DFT results

Measurements on W (Im-3m) find a volume of 15.85 Å³/atom (diffraction). With EAM (force field), we obtain for body-centered cubic W a volume of 15.8 Å³ per atom.
With r2SCAN+D3(BJ), we obtain for a nanosheet of Li₂PdBr₆ (#162) (4L) a calculated band gap of 1.35 eV.
With MS1, we obtain for Sb_Ca (site 1 of 2) in Ca₂ZnTeO₆ (#146) (1 out of 6) (remark: doubtful: it includes the strain energy of another functional's geometry) a substitution energy of 6.01 eV.
Calculations on Cu substituting for Ni (site 2 of 3) in Pt5Ni7 (C2/m) (1 in 21) with DFT (PBEsol) yield a substitution energy of -0.02 eV.
Calculations on B2 PdCu (#221) with BEEF-vdW (remark: doubtful: the average over energy may be far from the value at the Fermi level itself, and can even change the other way) yield a density of states within about 0.4 eV of the Fermi level of 1.090 states/eV per atom.
When EuIn2 (P63/mmc) is measured, the volume is 28.11 Å³/atom (diffraction). Calculations on EuIn₂ (#74) with r2SCAN meta-GGA yield a volume of 28.2 Å³ per atom.
With r2SCAN-L, we obtain for a neutral Pd-on-Sn antisite in Pd6Sn2Te (P-62m) (27-atom cell, from the pure elements) (remark: doubtful: it includes the strain energy of another functional's geometry) a defect formation energy of 0.90 eV.
Calculations on Rh_Os in CsRb₂OsO₄ (#119) (1 out of 4) with r2SCAN+D3(BJ) (remark: doubtful: the cells may differ in a second way, such as a distortion that only some of them made, so their differences needn't come from the stated change) yield a density of states within about 0.4 eV of the Fermi level of 0.228 states/eV per atom and a spin polarisation near the Fermi level of 44.72 %.